Computed values

| formula | space group | system | functional | remark | result | experiment |
|---|---|---|---|---|---|---|
| AgZn2GaTe4 | I-42m | - | SevenNet-0 (machine-learned potential) | - | lowest optical phonon at the zone centre (negative if imaginary) 39.59 cm⁻¹ | - |
| Sc2SbS | No. 166 | at the lattice parameters of Sc2BiS | r2SCAN | - | density of states within about 0.2 eV of the Fermi level 0.472 states/eV per atom; mean Fermi velocity 4.642 10⁵ m/s; shear modulus (Hill average) 49.30 GPa; Young's modulus (Hill average) 120.8 GPa; elastic constant C11 128.8 GPa; elastic constant C12 34.31 GPa | - |
| Nb2Se3 | No. 11 | under biaxial strain of +2.4% in the (100) plane | PBEsol | - | computed band gap 0.00 eV | unstrained Nb2Se3 (P21/m): band gap 0 eV (a metal, no gap) |
| Mn4NiC2As | No. 187 | - | BEEF-vdW | - | volume 11.0 Å³/atom | - |
| KAgC2N2 | No. 166 | -3% uniaxial deformation along [1-100] | PBEsol | - | energy relative to the unstrained cell 0.508 meV/atom; uniaxial stress, positive in tension -0.174 GPa | - |
| Pb3Hg2S3Te2 | No. 119 | - | r2SCAN | doubtful | mean electron effective mass 0.52 m_e | - |
| AgPSe | No. 62 | +1.6% biaxial strain in (001), no Poisson relaxation | r2SCAN | - | mean distance to the nearest neighbour 2.303 Å; shortest distance from P to its first shell of neighbours 2.244 Å; longest distance from P to its first shell of neighbours 2.421 Å | - |
| Nb2Ir3Zn | No. 123 | - | WC | - | density of states within about 0.2 eV of the Fermi level 0.724 states/eV per atom | - |